trigonal Ti2TaW3 (No. 156)
functional: TPSS
theoretical VBM–CBM gap: 0.00 eV

monoclinic Hf3NbN4 (No. 12), C2/m-ordered, unlike-pair fraction 46%
functional: PBE
theoretical VBM–CBM gap: 0.00 eV

orthorhombic ordered Cs0.75Rb0.25Cl (No. 65), Cmmm-ordered, unlike-pair fraction 42%
functional: HSE06@PBE
theoretical VBM–CBM gap: 6.21 eV

ScIn3N4 (Pm-3m), -1.5% biaxial strain in the (001) plane
functional: PBE
theoretical VBM–CBM gap: 0.00 eV

GeSe, freestanding sheet, uniaxially strained in-plane by +1%, normal to a shortest lattice vector
functional: HSE06
theoretical VBM–CBM gap: 1.26 eV

trigonal HfSnS2Se2 (No. 156), biaxially strained by -3% in the (0001) plane
functional: GW (G0W0 from PBE)
theoretical VBM–CBM gap: 0.94 eV

tetragonal Bi2ScAlO6 (No. 123)
functional: PBEsol
theoretical VBM–CBM gap: 0.86 eV

monoclinic CdZn3STe3 (No. 6), biaxially strained by +2% in the (001) plane
functional: PBE
theoretical VBM–CBM gap: 0.71 eV

tetragonal Hf2TiN2O (No. 139)
functional: r²SCAN
theoretical VBM–CBM gap: 0.00 eV

3R-WSe2
functional: HSE06@PBE
theoretical VBM–CBM gap: 1.41 eV
measured: WSe2 (P63/mmc): band gap 1.2 eV (indirect)

SnSiO4 (P63)
functional: HSE06@PBE
theoretical VBM–CBM gap: 4.91 eV

cubic ordered Sn0.125Si0.875 (No. 215)
functional: r2SCANh
theoretical VBM–CBM gap: 0.81 eV

tetragonal CdZn3S2Te2 (No. 115), biaxially strained by -0.8% in the (001) plane
functional: LDA
theoretical VBM–CBM gap: 0.92 eV

tetragonal Li4SrSe2I2 (No. 123), sheared by +4.5% between the [001] and [100] axes
functional: HSE06@PBE
theoretical VBM–CBM gap: 3.08 eV

monoclinic ordered In0.5Ga1.5O3 (No. 8), +2.25% [010] uniaxial strain, lateral dimensions fixed
functional: HSE06@PBE
theoretical VBM–CBM gap: 3.08 eV
measured: In0.5Ga1.5O3 (alloy): band gap 4.55 eV (film)

orthorhombic LaPt2GeSi (No. 25)
functional: r²SCAN
theoretical VBM–CBM gap: 0.00 eV

trigonal Ge2Sc2Se5 (No. 164)
functional: LDA
theoretical VBM–CBM gap: 0.70 eV

Sn5Si7 (P3m1)
functional: PBE
theoretical VBM–CBM gap: 0.00 eV

monoclinic SnSi3CGe3 (No. 8), +1.5% biaxial (010) strain at constant perpendicular cell length
functional: GFN1-xTB (tight binding)
theoretical VBM–CBM gap: 0.00 eV

rhombohedral ordered Ge0.9Si0.1 (No. 160), biaxially strained by -1.5% in the (10-10) plane
functional: GFN1-xTB (tight binding)
theoretical VBM–CBM gap: 0.00 eV

monoclinic LiAgCuSe2 (No. 12)
functional: PBEsol
theoretical VBM–CBM gap: 0.00 eV

CuAgAl2Se4 (I-4), +2% biaxial strain in the (001) plane
functional: PBE+D3(BJ)
theoretical VBM–CBM gap: 0.89 eV

monoclinic InSe (No. 12)
functional: PBE+D3(BJ)
theoretical VBM–CBM gap: 0.54 eV
measured: InSe (γ, R3m): band gap 1.26 eV (single crystal, 300 K, direct)

tetragonal ordered Hf0.5Ti0.5O2 (No. 115)
functional: HSE06
theoretical VBM–CBM gap: 3.89 eV
measured: Hf0.5Ti0.5O2 (orthorhombic, Pbcn): optical gap 3.42 eV (film, annealed, indirect allowed transition, XPS Hf:Ti 0.38:0.62, optical absorption)

orthorhombic GaAlNAs (No. 25), -3% strain applied along the [001] axis
functional: PBE+D3(BJ)
theoretical VBM–CBM gap: 0.00 eV

trigonal WMoS3Se (No. 156), biaxially strained by -3% in the (0001) plane
functional: GW (G0W0 from PBE)
theoretical VBM–CBM gap: 1.31 eV

3R-WS2 (R3m)
functional: PBE
theoretical VBM–CBM gap: 0.90 eV
measured: optical gap 2.07 eV (3R)

GaN, biaxially strained by +4.5% in the (0001) plane
functional: HSE06@PBE
theoretical VBM–CBM gap: 2.24 eV
measured: unstrained GaN (hexagonal, P63mc): band gap 3.4 eV

wurtzite CdSe (No. 186)
functional: HSE06
theoretical VBM–CBM gap: 1.63 eV
measured: band gap 1.74 eV (300 K)

monoclinic ZrSiO4 (No. 3)
functional: HSE06
theoretical VBM–CBM gap: 6.39 eV
measured: ZrSiO4 (I41/amd): band gap 7.1 eV (estimate from synchrotron-excited luminescence spectra)

tetragonal In3P2As (No. 119)
functional: PBEsol0
theoretical VBM–CBM gap: 1.25 eV

GaAs
functional: HSE06
theoretical VBM–CBM gap: 1.27 eV
measured: band gap 1.43 eV (zincblende)